First-principles data

* scheelite-type CaMoO4 (I41/a): MGGAC calculated E<sub>g</sub>^dir 3.969 eV; vs experimental value: band gap 4.76 eV (single crystal, optical absorption edge)
* molybdenum dichloride dioxide (Cc): DFT-HSE06 calculated E<sub>g</sub>^dir 3.177 eV
* Pb<sub>2</sub>CdI<sub>6</sub> (P-31m): HISS+SOC calculated E<sub>g</sub>^dir 2.760 eV
* MgHg<sub>2</sub>Te<sub>3</sub> (I-4m2): HISS calculated E<sub>g</sub>^dir 1.165 eV
* Hg<sub>3</sub>Zn<sub>4</sub>S<sub>7</sub> (I-4m2): DFT-PBEsol calculated E<sub>g</sub>^dir 0.632 eV
* ordered Mg<sub>0.5</sub>Cd<sub>0.25</sub>Zn<sub>0.25</sub>Te (Cm), +0.75% uniaxial strain parallel to [010]: AM05 calculated E<sub>g</sub>^dir 1.418 eV
* YGeNO<sub>2</sub> (Imma): DFT-HSE06 calculated E<sub>g</sub>^dir 2.949 eV, directionally averaged hole effective mass (harmonic mean) 0.732 mₑ
* zinc-blende aluminum nitride: DFT (LDA) calculated E<sub>g</sub>^dir 4.315 eV; vs experimental value: AlN (F-43m): smallest direct gap 5.93 eV (film, spectroscopic ellipsometry)
* AuAgCl<sub>6</sub> (P312), +3.38% [0001]/[1-100] shear strain: GLLB-SC calculated E<sub>g</sub>^dir 0.603 eV
* barium metatantalate (P-31m), +1.6% (0001) biaxial strain: DFT-HSE06 calculated E<sub>g</sub>^dir 5.707 eV; vs experimental value: unstrained BaTa2O6 (tetragonal, P4/mbm): band gap 3.8 eV
* ordered Si<sub>0.5</sub>Ge<sub>0.5</sub> (Imm2), pressure: 2 GPa: LMBJ calculated E<sub>g</sub>^dir 0.839 eV
* greenockite (cadmium sulfide), +2% uniaxial strain parallel to [0001]: DFT-HSE06 calculated E<sub>g</sub>^dir 2.140 eV; vs experimental value: unstrained CdS (P63mc): band gap 2.4 eV (295 K)